At the HSE06 hybrid DFT level, Cs<sub>2</sub>KAuF<sub>6</sub> (space group P4/m) shows a calculated smallest direct gap of 2.58 eV. At the HSE06 hybrid DFT level, Cs<sub>2</sub>ZnSiTe<sub>4</sub> (space group C222) shows a calculated smallest direct gap of 1.51 eV. According to HSE06 hybrid DFT, CsReO<sub>2</sub>F<sub>4</sub> (space group Cm) has a calculated smallest direct gap of 4.88 eV. According to r²SCANh, CsRbPa<sub>2</sub>Se<sub>6</sub> (space group Amm2) has a calculated smallest direct gap of 2.02 eV and a crystal density of 5.79 g/cm3. At the r²SCAN0 level, Cs<sub>2</sub>AgAlF<sub>6</sub> (space group Fm-3m) shows a calculated smallest direct gap of 6.91 eV, a crystal density of 5.26 g/cm3 and an E<sub>compound</sub> − E<sub>competing</sub> phases of -32 meV per atom. At the HSE06 hybrid DFT level, TiTcI<sub>2</sub>Cl<sub>6</sub> (space group Cmmm) shows a calculated smallest direct gap of 1.00 eV. As measured, MnGa2S4 (I-4) has a band gap of 3.47 eV (single crystal, in the basal plane, spectroscopic ellipsometry). According to DFT (PBE), MnGa<sub>2</sub>S<sub>4</sub> (space group I-4) has a calculated smallest direct gap of 1.65 eV. At the HSE06 hybrid DFT level, NaBeP (space group P6<sub>3</sub>/mmc) shows a calculated smallest direct gap of 2.54 eV. At the DFT (PBE) level, CsFe<sub>2</sub>O<sub>3</sub>Cl (space group R3m) shows a calculated smallest direct gap of 1.30 eV. At the r2SCAN meta-GGA level, AgBiO<sub>2</sub> (space group R-3m) shows a calculated smallest direct gap of 2.30 eV. According to r²SCAN+U, PbMnO<sub>3</sub> (space group Pnma) has a calculated smallest direct gap of 2.29 eV. At the r²SCAN+D4 level, GeH<sub>3</sub>Cl (space group Cmc2<sub>1</sub>) shows a calculated smallest direct gap of 5.33 eV. At the HSE06 hybrid DFT level, RbSnBSe<sub>3</sub> (space group Cm) shows a calculated smallest direct gap of 2.97 eV. At the r²SCAN+U level, V7O12 (space group P-1) shows a calculated smallest direct gap of 0.42 eV. In experiments on CaCd2P2 (P-3m1), the band gap is 1.58 eV (powder, photoluminescence). At the DFT (PBEsol) level, CaCd<sub>2</sub>P<sub>2</sub> (space group P-3m1) shows a calculated smallest direct gap of 0.88 eV. At the r²SCAN+U level, Li<sub>5</sub>Fe<sub>3</sub>O<sub>8</sub> (space group C2) shows a calculated smallest direct gap of 0.85 eV. At the HSE06 hybrid DFT level, Li2HgO2 (space group R-3) shows a calculated smallest direct gap of 3.87 eV. At the HSEsol level, Mg2BeN2 (space group Ibam) shows a calculated smallest direct gap of 4.66 eV, a crystal density of 3.18 g/cm3 and an E<sub>compound</sub> − E<sub>competing</sub> phases of 154 meV per atom. According to r²SCAN+rVV10, Li3Tl3Gd2F12 (space group P1) has a calculated smallest direct gap of 4.80 eV. At the r2SCAN meta-GGA level, Co<sub>3</sub>VSe<sub>4</sub> (space group R3m) shows a calculated smallest direct gap of 0.90 eV. According to HSE06 hybrid DFT, TlCuHfTe<sub>3</sub> (space group Cmcm) has a calculated smallest direct gap of 0.48 eV. Experiment gives Cu2MnSnS4 (I-42m) a band gap of 1.59 eV (stannite, direct). According to r2SCAN meta-GGA, stannite Cu2MnSnS4 (space group I-42m) has a calculated smallest direct gap of 0.51 eV. At the HSE06 hybrid DFT level, BiMgO<sub>2</sub>Br (space group P2<sub>1</sub>/m) shows a calculated smallest direct gap of 4.68 eV. Measurements on YAlO3 (Pnma) find a density of 5.35 g/cm³ (perovskite, from unit-cell volume). At the HSE06 hybrid DFT level, YAlO<sub>3</sub> perovskite shows a calculated smallest direct gap of 7.46 eV, a crystal density of 5.37 g/cm3 and an E<sub>compound</sub> − E<sub>competing</sub> phases of 7 meV per atom.